Calculated properties

We ran HSE06+D3 on YSeI (Pmmn) (-3% biaxial strain in the (001) plane, other dimensions held) and found that its calculated Eg^dir is 2.873 eV, its E_strain is 19.19 meV per atom and its mean biaxial stress (tension positive) is -2.971 GPa.
When Zr2N2S (P-3m1) (-2.4% uniaxial strain along [0001]) is calculated with DFT (r2SCAN), the calculated Eg^dir is 1.881 eV.
When SnCa2Se3 (P-3m1, no. 164) (lattice parameters set to Ca2SnS3 values) is calculated with M11, the calculated Eg^dir is 5.767 eV.
We ran DFT-PBEsol on AlLaTe2 (Pm, no. 6) and found that its calculated Eg^dir is 0.523 eV.
We ran MVS on BaLi4As2 (R-3m, no. 166) and found that its calculated Eg^dir is 2.018 eV.
We ran PBEsol0 on ordered BaS0.5Te0.5 (R-3m, no. 166) and found that its calculated Eg^dir is 3.333 eV.
When TlPS2Se2 (P1) (on the lattice of InPS2Se2) is calculated with DFT-PBEsol, the calculated Eg^dir is 0.914 eV.
We ran hybrid DFT (HSE06) on Mg2ZnO3 (Immm) and found that its calculated Eg^dir is 5.322 eV.
We ran DFT (LDA) on ordered Mg0.5Cd0.5Te (R3m, no. 160) (ε = -3% along [0001], all other strain components zero) and found that its calculated Eg^dir is 1.102 eV.
When lithium indium telluride (P-3m1, no. 164) (+1.5% [11-20] uniaxial strain) is calculated with QSGW, the calculated Eg^dir is 1.856 eV. In the lab, unstrained LiInTe2 (chalcopyrite, I-42d) shows a band gap of 1.46 eV.
We ran DD-r2SCANH on CsSnCO3F (P-6m2) and found that its calculated Eg^dir is 5.012 eV.
We ran WC on Sr3OTe2 (P-3m1, no. 164) and found that its calculated Eg^dir is 1.187 eV.
When VAu3SSe3 (R3m, no. 160) (lattice parameters set to Ag3VSSe3 values) is calculated with DFT-PBEsol, the calculated Eg^dir is 0.704 eV.
When Ga3TeSe2 (Cm, no. 8) (+0.5% isotropic strain within the (001) plane) is calculated with HSE06+D3(BJ), the calculated Eg^dir is 1.458 eV, the E_strain is 0.314 meV per atom and the mean biaxial stress (tension positive) is 0.369 GPa.
When HfIn2Br2I4 (C2/m, no. 12) is calculated with DFT-PBEsol, the calculated Eg^dir is 1.931 eV.
When Ga2AlAs3 (P63mc) is calculated with TASK, the calculated Eg^dir is 1.819 eV.
When ZnRbP (P-6m2, no. 187) is calculated with TASK, the calculated Eg^dir is 2.423 eV.
We ran HISS on TaCs2FrO4 (I-42m, no. 121) and found that its calculated Eg^dir is 5.385 eV.
We ran DD-RSH-CAM on Al2Ca3Te6 (R3, no. 146) (-1% isotropic strain within the (0001) plane) and found that its calculated Eg^dir is 1.920 eV.
We ran r2SCAN+D3(BJ) on HfS3 (P21/m) (+4.5% uniaxial strain along [010], other dimensions held) and found that its calculated Eg^dir is 1.632 eV. Experimentally, HfS3 (monoclinic ZrSe3-type, P21/m) has a smallest direct gap of 2.3 eV (nanostructure, UV-vis-NIR absorption).
We ran revM11 on ZnAs (Pbca) and found that its calculated Eg^dir is 5.662 eV.
We ran HISS on Ge2N2O (Cmc21, no. 36) (+1% [010] uniaxial strain) and found that its calculated Eg^dir is 5.500 eV.
We ran DD-RSH-CAM on NbTlNa2O4 (I-42m, no. 121) and found that its calculated Eg^dir is 5.995 eV.
We ran DFT (r2SCAN) on Pb6SSe5 (C2/m) (-0.5% biaxial strain in the (100) plane) and found that its calculated Eg^dir is 0.647 eV.
When α-PbO2-type germania (strained +5.4% in shear between [001] and [010]) is calculated with DFT-PBEsol, the calculated Eg^dir is 1.931 eV. Experiment gives unstrained GeO2 (rutile, P42/mnm) a band gap of 4.68 eV (10 K, optical absorption).
When tellurantimony (antimony(III) telluride) (strained +1.2% in shear between [11-20] and [0001]) is calculated with HSEsol, the calculated Eg^dir is 0.379 eV.
When GaAlInB2N5 (Cm) is calculated with DFT-PBEsol, the calculated Eg^dir is 1.932 eV.
We ran PBEsol+D3 on Al3PSb2 (I-4m2) (at 1.5 GPa) and found that its calculated Eg^dir is 0.804 eV.
We ran hybrid DFT (HSE06) on PbCdSSe (P3m1) (on the lattice of PbHgSSe) and found that its calculated Eg^dir is 2.119 eV.
When CuNa4RbO2Se (P4/mmm, no. 123) is calculated with hybrid DFT (HSE06), the calculated Eg^dir is 2.628 eV.
When B4PAs2Sb (R3m) (-0.5% biaxial strain in the (11-20) plane) is calculated with r2SCANh, the calculated Eg^dir is 2.426 eV, the E_strain is 0.801 meV per atom and the mean biaxial stress (tension positive) is -1.828 GPa.
We ran HSEsol on Al5P3Se3 (Pmm2) and found that its calculated Eg^dir is 1.716 eV.